First-principles data

When Al0.8In0.2N (alloy, P63mc) is measured, the band gap is 4.44 eV (film, in the basal plane, 300 K, spectroscopic ellipsometry). We ran DSH on InAl4N5 [R-3m] (+1.6% biaxial strain in the (0001) plane) (remark: doubtful: differences from other cells or methods may come from unequal k-meshes, smearings or other settings) and found that its theoretical VBM–CBM gap is 4.6 eV.
When CuAu-ordered GaAlN2 [P-4m2] (P = 12 GPa) is calculated with PBEsol, the V/N is 10 Å³ per atom.
We ran LDA on Br1 Cl1 H4 O2 V1 [Cm] (remark: not the ground state; doubtful: it includes the strain energy of another functional's geometry) and found that its mixing energy relative to VH4O2Cl2 and VH4O2Br2 in the C2/m structure is -0.284 meV per atom.
When Ba1 Cd5 [P6/mmm] is calculated with r²SCAN, the ΔEf is -0.3 eV/atom.
When Al2PAs [Pmc21] (+1.5% uniaxial strain along [100]) is calculated with mBEEF, the V/N is 22 Å³ per atom.
When Bi4 Cl1 I3 Se4 [Cm] is calculated with HSE06+D3(BJ), the theoretical VBM–CBM gap is 1.8 eV.
We ran BEEF-vdW on anti-ThCr2Si2-type Gd2BiO2 (+1% strain applied along the [001] axis) and found that its density of states N(E) averaged over approximately EF ± 0.2 eV is 0.164 states/eV per atom, its spin polarization ratio near the Fermi energy is -20.37 %, its largest on-site spin moment is 6.741 μ_B, its energy difference ΔE with respect to the unstrained lattice is 0.379 meV per atom and its uniaxial stress (tension positive) is 0.794 GPa.
When K2CoF2Br2 [C2/m] is calculated with r²SCAN (remark: without LO-TO splitting), the top zone-centre optical mode is 476 cm⁻¹.
When MgCdSnS3 [P3m1] is calculated with LDA+SOC, the electron effective mass is 0.27 m0.
We ran WC on Ga2AlP3 [I-4m2] and found that its V/N is 21 Å³ per atom.
When TaNi2 (I4/mmm) is measured, the volume is 13.23 Å³/atom (diffraction). When TaNi2 [P6/mmm] is calculated with HISS, the V/N is 13 Å³ per atom.
When Ag1 Al4 Cu1 [P4/mmm] is calculated with r2SCAN+SOC, the V/N is 17 Å³ per atom.
We ran PBEsol on La1 Na1 Nb1 O6 Sc1 [R3] (remark: doubtful: the cell and its end members may not have kept one structure) and found that its mixing energy relative to NaLa2NbO6 and NaSc2NbO6 in the R3 structure is -10.09 meV per atom.
We ran PBEsol on Lu1 Mo2 Si2 [I4/mmm] and found that its V/N is 17 Å³ per atom.
When Ag1 Zr3 [Pm-3n] is calculated with HSE06, the density of states N(E) averaged over approximately EF ± 0.2 eV is 0.820 states/eV per atom.
We ran HLE16 on Cd1 O4 Zn3 [R-3m] and found that its relative permittivity εr (electronic contribution, averaged over directions) is 4.292 and its static refractive index n(0) averaged over directions is 2.072.
We ran vdW-DF3-opt2 on Bi1 F1 O1 [P3m1] (remark: without LO-TO splitting) and found that its top zone-centre optical mode is 363 cm⁻¹.
We ran r²SCAN on Mg4 Ni1 Sc4 Zn1 [Cmmm] and found that its lowest q = 0 optical phonon frequency ν_opt (minus sign if imaginary) is -52.13 cm⁻¹.
We ran r²SCAN on As1 Ga1 In1 P1 [P3m1] (ε_biax = -0.8% in the (10-10) plane) and found that its energy difference ΔE with respect to the unstrained lattice is 1.428 meV per atom and its ⟨σ∥⟩ (tension positive) is -1.189 GPa.
When Al2 Ga4 In1 P7 [R3m] is calculated with PET-OMat-S (machine-learned potential), the shear modulus (VRH average) is 44.98 GPa, the E_Hill is 112.3 GPa, the elastic stiffness c11 is 140.9 GPa, the elastic stiffness c12 is 43.96 GPa, the elastic stiffness c13 is 35.93 GPa and the elastic stiffness c33 is 155.8 GPa.
We ran SG4 on Ag1 Ga3 La2 [Cm] and found that its ΔEf is -0.6 eV/atom.
When N1 Sc2 [R-3m] is calculated with LDA, the density of states N(E) averaged over approximately EF ± 0.2 eV is 0.898 states/eV per atom.
Experiment gives SrBrI (Pnma) an optical gap of 5.7 eV (78 K). When SrBrI [P4/nmm] is calculated with AM05, the theoretical VBM–CBM gap is 3.8 eV.
When Mg2 O3 Zn1 [Cc] (ε_biax = -1.2% in the (001) plane) is calculated with HLE17, the theoretical VBM–CBM gap is 3.9 eV.